compound  space group  case  functional  remark  result  lab value
MgAl2TeO6  C2/c  at 600 K  r²SCAN  -  κ_lat (a axis) 4.6 W/(m K); b-direction phonon thermal conductivity kph 3.8 W/(m K); κL along c 5.7 W/(m K)  -
AgScCr₂O₈  I4̄m2, tetragonal  -  r²SCAN  without LO-TO splitting  highest optical phonon frequency at Γ 911 cm⁻¹  -
η2-CuAl  -  -  r²SCAN  -  one-dimensional rms displacement of Cu atoms at 0 K 0.042 Å; one-dimensional rms displacement of Al atoms at 0 K 0.053 Å  -
chalcopyrite CuInSe₂  I4̄2d, tetragonal  electrons  r2SCAN + spin-orbit coupling  The undoped crystal's own electrons and holes change the coefficient by 10 μV/K or more up to 10¹⁸ per cm³ at 300 K, up to 10¹⁸ at 600 K and up to 10¹⁹ at 900 K, and the second set's often at heavier doping and lower temperature too. Those values hang on the gap, and on giving electrons and holes the same relaxation time. r2SCAN can close a real gap  thermoelectric power (TEP) at 900 K with doping of 1e+18 per cubic centimetre -62 μV/K; thermoelectric power (TEP) at 900 K with doping of 1e+19 per cubic centimetre -83 μV/K  -
fluorcaphite (SrCa₄(PO₄)₃F)  -  temp. 300 K  r²SCAN  -  κL 1.5 W/(m K); phonon thermal conductivity of the isotopically pure crystal 1.5 W/(m K); κL at 100 nm grain size 1.4 W/(m K); phonon thermal diffusivity Dph 0.65 mm²/s; constant-volume heat capacity 2.29 MJ/(m³ K); Cv-weighted anharmonic phonon linewidth as % of frequency 3.5  -
Cu₃PS₄  Pmn2₁, orthorhombic  -  r²SCAN  -  percentage change in lattice constant a for a volume change of 1% 0.39; relative change in lattice constant b (%) for a volume expansion of 1% 0.34; percentage lattice strain Δc/c at 1% volume dilatation 0.27  -
ordered Mg₀.₂₅Hg₀.₇₅Te  P4̄3m, cubic  -  r2SCAN + spin-orbit coupling  The undoped crystal's own electrons and holes change the coefficient by 10 μV/K or more up to 10¹⁸ per cm³ at 300 K, up to 10¹⁹ at 600 K and up to 10¹⁹ at 900 K, and the second set's often at heavier doping and lower temperature too. Those values, of which some even have their sign reversed, hang on the gap, and on giving electrons and holes the same relaxation time. r2SCAN usually makes a gap too narrow. HSE06 gives these bands a gap of 0.48 eV  carrier concentration n = p in the undoped material at 300 K 6.2e+16 per cm³; carrier concentration n = p in the undoped material at 600 K 9.1e+17 per cm³; carrier concentration n = p in the undoped material at 900 K 3.3e+18 per cm³  -
PaS2I  Pmmn  at 300 K  r2SCAN+rVV10  -  κ-weighted median phonon group velocity for transport along the most conductive direction 1.4 km s⁻¹; median phonon scattering time for heat-carrying modes in the direction of best heat conduction 17 ps  -
Rb₃Al₂(PO₄)₃  Cmc2₁, orthorhombic  -  r²SCAN  -  minimum P–O interatomic distance 1.49 Å; minimum Al–O interatomic distance 1.73 Å; minimum Rb–O interatomic distance 2.90 Å  -
TaTe₃  Cmcm, orthorhombic  -  PBEsol + spin-orbit coupling  -  resistivity at 300 K with current parallel to a 25 micro-ohm cm; electrical resistivity along the b axis at 300 K 180 micro-ohm cm; resistivity parallel to c at 300 K 87 micro-ohm cm  -
Sr₃Ga₂N₄  Pnna, orthorhombic  -  r²SCAN  -  phonon contribution to the Helmholtz free energy (T = 50 K) 52 meV/atom; phonon contribution to the Helmholtz free energy (T = 100 K) 50 meV/atom; phonon contribution to the Helmholtz free energy (T = 200 K) 37 meV/atom; phonon contribution to the Helmholtz free energy (T = 298 K) 15 meV/atom; phonon contribution to the Helmholtz free energy (T = 600 K) -91 meV/atom; phonon contribution to the Helmholtz free energy (T = 1000 K) -288 meV/atom  -
SrNi5As3  Cmcm  -  r²SCAN  -  formation energy per atom -0.6 eV/atom  -
Ba₂MnScTe₅  Cmc2₁, orthorhombic  temp. 300 K  r2SCAN+rVV10  -  median phonon mean free path for heat conduction 15 nm; median vg (heat carriers) 1.2 km s⁻¹; median lifetime of heat-carrying phonons 11 ps  -
BaSrGaGeN  P2₁/m, monoclinic  electrons  r2SCAN + spin-orbit coupling  The undoped crystal's own electrons and holes change the coefficient by 10 μV/K or more up to 10¹⁹ per cm³ at 300 K, up to 10²⁰ at 600 K and up to 10²⁰ at 900 K, and the second set's often at heavier doping and lower temperature too. Those values, of which some even have their sign reversed, hang on the gap, and on giving electrons and holes the same relaxation time. r2SCAN usually makes a gap too narrow. HSE06 gives these bands a gap of 0.37 eV  thermoelectric power (TEP) at 600 K with doping of 1e+18 per cubic centimetre 85 μV/K; thermoelectric power (TEP) at 600 K with doping of 1e+19 per cubic centimetre 41 μV/K; thermoelectric power (TEP) at 600 K with doping of 1e+20 per cubic centimetre -152 μV/K; thermoelectric power (TEP) at 600 K with doping of 1e+21 per cubic centimetre -56 μV/K  -
GaAl₂As₃  Cc, monoclinic  -  r²SCAN  -  largest longitudinal component of the piezoelectric stress tensor in any direction 0.14 C/m2; longitudinal piezoelectric d constant maximised over direction 1.2 pC/N; max. piezo charge constant d (shear mode) 2.1 pC/N; absolute hydrostatic piezoelectric constant dh 0.0 pC/N; maximum longitudinal piezoelectric voltage coefficient g33* 12.0 mV m/N; highest thickness coupling coefficient k_t² 0.1 %  -
Ba₃(PSe₄)(PO₄)  P1̄, triclinic  holes  r2SCAN + spin-orbit coupling  -  thermoelectric power (TEP) at 600 K with doping of 1e+18 per cubic centimetre 581 μV/K; thermoelectric power (TEP) at 600 K with doping of 1e+19 per cubic centimetre 383 μV/K; thermoelectric power (TEP) at 600 K with doping of 1e+20 per cubic centimetre 188 μV/K; thermoelectric power (TEP) at 600 K with doping of 1e+21 per cubic centimetre 50 μV/K  -
chalcopyrite CdSiSb₂  -  -  r²SCAN  -  fixed-lattice el-ph contribution to dE_g/dT at 300 K -0.17 meV/K; constant-volume zero-point band-gap renormalisation -22 meV; explicit electron-phonon contribution to the Eg shift at 300 K (zero-point plus thermal) -60 meV  -
LaCu₃S₃  R3̄, rhombohedral  temp. 300 K  r²SCAN  -  lattice thermal conductivity along the a axis within a single 100 nm grain 1.2 W/(m K); lattice thermal conductivity along the b axis within a single 100 nm grain 1.2 W/(m K); single-grain lattice thermal conductivity κl (c axis, 100 nm grain) 0.95 W/(m K)  -
NiCoP₄O₁₂  C2/c, monoclinic  -  r2SCAN+U  -  rms displacement of Ni along the a axis at 298 K 0.075 Å; root-mean-square displacement of nickel atoms along b at 298 K 0.074 Å; r.m.s. amplitude of thermal vibration of Ni along the c-axis at T = 298 K 0.073 Å; rms displacement of Co along the a axis at 298 K 0.083 Å; root-mean-square displacement of cobalt atoms along b at 298 K 0.072 Å; r.m.s. amplitude of thermal vibration of Co along the c-axis at T = 298 K 0.087 Å  -
NbP₂S₆  P1, triclinic  temp. 600 K  r2SCAN+rVV10  -  phonon frequency below which 50% of the heat is carried for a grain size of 100 nm 50 cm⁻¹; phonon frequency below which 90% of the heat is carried for a grain size of 100 nm 99 cm⁻¹  -
GaS  R3m  -  r²SCAN  -  ordinary refractive index 2.531; refractive index nc (E ∥ c) 2.214  GaS (P63/mmc): refractive index 2.715 (at 633 nm); GaS (beta, hexagonal layered, P63/mmc): refractive index 2.79 (single crystal, at 570 nm, in the basal plane, 300 K, optical transmission and reflection)
Rb₂Sr₂(CO₃)₃  I2₁3, cubic  -  r²SCAN  -  calculated min. direct gap 5.39 eV  -
Sb4Te3  R-3m  at 300 K  r2SCAN+rVV10  -  cubic anharmonic force as a percentage of the harmonic force at classical thermal displacements 21; percent of heat-carrying phonon scattering due to four-phonon processes 12; percentage of lattice thermal conductivity from wave-like tunnelling 15  -
Rb₂KScF₆  I4/m, tetragonal  -  r²SCAN  -  static k value 8  -